Simulation summary

r2SCAN+rVV10 gives beryllonite (sodium beryllium phosphate) (P21/c) an average volume per atom of 10.5 Å^3/atom. In the lab, it shows a volume of 10.65 Å³/atom (diffraction). r2SCAN+rVV10 predicts that FeGe(OH)6 (P1) has an average volume per atom of 7.4 Å^3/atom. BEEF-vdW gives D022 VPt3 an average volume per atom of 15.2 Å^3/atom. When it is measured, the volume is 14.58 Å³/atom (diffraction). rVV10 gives alpha-spodumene (LiAlSi2O6) an average volume per atom of 10.0 Å^3/atom. As measured, it has a volume of 9.73 Å³/atom (297 K, diffraction). BLYP predicts that LiBH4 (Pnma) (remark: it relaxed far from the starting structure) has an average volume per atom of 9.5 Å^3/atom. optB86b-vdW predicts that TbMnO3 (Pnma) has an average volume per atom of 11.3 Å^3/atom. In the lab, it shows a volume of 11.43 Å³/atom (diffraction). r2SCANh predicts that monoclinic ordered Ba0.6Sr0.4TiO3 (C2/m) has an average volume per atom of 12.3 Å^3/atom. r2SCAN+D4 gives tetragonal zirconia an average volume per atom of 11.2 Å^3/atom. In the lab, ZrO2 (P42/nmc) shows a volume of 11.13 Å³/atom (diffraction). RPBE predicts that tetragonal lutetium nickel borocarbide (LuNi2B2C) (I4/mmm) has an average volume per atom of 10.8 Å^3/atom. r2SCAN+rVV10 predicts that alpha-zirconium monosilicide has an average volume per atom of 17.6 Å^3/atom. As measured, it has a volume of 17.41 Å³/atom (diffraction). LDA gives fluorite CdF2 (Fm-3m) an average volume per atom of 12.4 Å^3/atom. Experimentally, CdF2 (Fm-3m) has a volume of 13.03 Å³/atom (diffraction). r2SCAN0 gives kagome CsTi3Bi5 an average volume per atom of 31.1 Å^3/atom. r2SCAN+D4 gives orthorhombic molybdenum diiodide (MoI2) (Cmce) an average volume per atom of 35.8 Å^3/atom. Experiment gives it a volume of 34.64 Å³/atom (diffraction). r2SCAN+rVV10 predicts that Na3AlF6 (P21/c) has an average volume per atom of 11.3 Å^3/atom. Experimentally, Na3AlF6 (P21/c) has a volume of 11.79 Å³/atom (295 K, diffraction). optB88-vdW gives BeBr2 (Ibam) an average volume per atom of 26.4 Å^3/atom. When BeBr2 (Ibam) is measured, the volume is 26.77 Å³/atom (diffraction). optB88-vdW gives MoPt2-type VPt2 (Immm) an average volume per atom of 14.7 Å^3/atom. In experiments on it, the volume is 14.39 Å³/atom (diffraction). BLYP predicts that Cu6Sn5 (C2/c) has an average volume per atom of 19.9 Å^3/atom. Experiment gives Cu6Sn5 (C2/c) a volume of 17.78 Å³/atom (diffraction). vdW-DF-cx predicts that cubic lithium iodide (LiI) (Fm-3m) has an average volume per atom of 26.2 Å^3/atom. In the lab, it shows a volume of 27.00 Å³/atom (diffraction). GGA-PBEsol gives defect chalcopyrite zinc gallium selenide an average volume per atom of 23.6 Å^3/atom. r2SCAN+rVV10 gives orthorhombic MgTe2O5 (Pbcn) an average volume per atom of 14.3 Å^3/atom. In the lab, it shows a volume of 14.44 Å³/atom (295 K, diffraction). vdW-DF2 predicts that calomel (mercurous chloride) has an average volume per atom of 31.2 Å^3/atom. Experimentally, it has a volume of 27.35 Å³/atom (diffraction). r²SCAN predicts that trigonal Mn2ZnAs2 (P-3m1) has an average volume per atom of 20.1 Å^3/atom. Measurements on it find a volume of 19.13 Å³/atom (diffraction). OFR2 predicts that AuCu3-type TmPt3 has an average volume per atom of 16.4 Å^3/atom. As measured, it has a volume of 16.48 Å³/atom (diffraction). BLYP predicts that tetragonal zinc arsenide (Zn3As2) (P42/nmc) has an average volume per atom of 23.1 Å^3/atom. As measured, Zn3As2 (P42/nmc) has a volume of 20.33 Å³/atom (diffraction).